Calculated properties

LiSbO3 (space group R-3), on the lattice of LiBiO3 by r2SCAN+D4 → CBM effective mass 0.41 m_e
VSnS3Se (space group P3m1) by PBEsol → DOS within ~0.2 eV of EF 0.417 states/eV per atom, spin polarization P close to the Fermi level 75.93 %, maximum spin magnetic moment on a single atom 1.155 μ_B
B11 TiAg, biaxial ε∥ = +0.8%, (110) plane by PBEsol → DOS within ~0.2 eV of EF 0.484 states/eV per atom, Fermi velocity averaged over the Fermi surface 3.611 10⁵ m/s, E_strain 0.758 meV per atom, average in-plane stress (σxx + σyy)/2 (tensile > 0) 0.893 GPa
Ga3AlAs4 (space group Fmm2) by HSE06@PBE → theoretical bandgap energy 1.53 eV; vs experiment: Ga0.75Al0.25As (alloy, F-43m): band gap 1.81 eV (film, 300 K, direct, reflectivity)
neodymium nickel germanide (NdNiGe4) (space group Cmmm, no. 65) by PBE → formation enthalpy -0.37 eV/atom
trigonal elemental selenium (space group P3221, no. 154) by PBE+D3 (remark: without LO-TO splitting) → highest phonon wavenumber at q = 0 (without LO–TO splitting) 207 cm-1; vs experiment: highest zone-centre phonon 237 cm⁻¹ (trigonal selenium, single crystal, A1, Raman)
CSi2 (space group Imma, no. 74) by PBEsol → DOS within ~0.2 eV of EF 0.170 states/eV per atom
W (wolfram) by r2SCAN → single-crystal elastic constant C44 151.8 GPa; vs experiment: C44 151.4 GPa (bcc, single crystal, 298 K)
Al2SiO5 (space group C2/c, no. 15) by revPBE → theoretical bandgap energy 5.90 eV; vs experiment: Al2SiO5 (Pnma): band gap 9.1 eV (single crystal, XPS valence edge plus core-level electron energy loss onset)
Si7C (space group P3m1, no. 156), -0.8% uniaxial strain parallel to [11-20] by PW91 → electronic density of states at the Fermi level N(EF) 0.087 states/eV per atom
AlBN2 (space group R3, no. 146) by PBE+D3(BJ) → mean atomic volume 10.8 Å³ per atom
TaSe2 (tantalum(IV) selenide), 2D slab, biaxial in-plane strain ε = +1.2% by PBE → DOS within ~0.2 eV of EF 0.822 states/eV per atom, E_strain 3.908 meV per atom, average in-plane stress (tensile positive) 1.507 N/m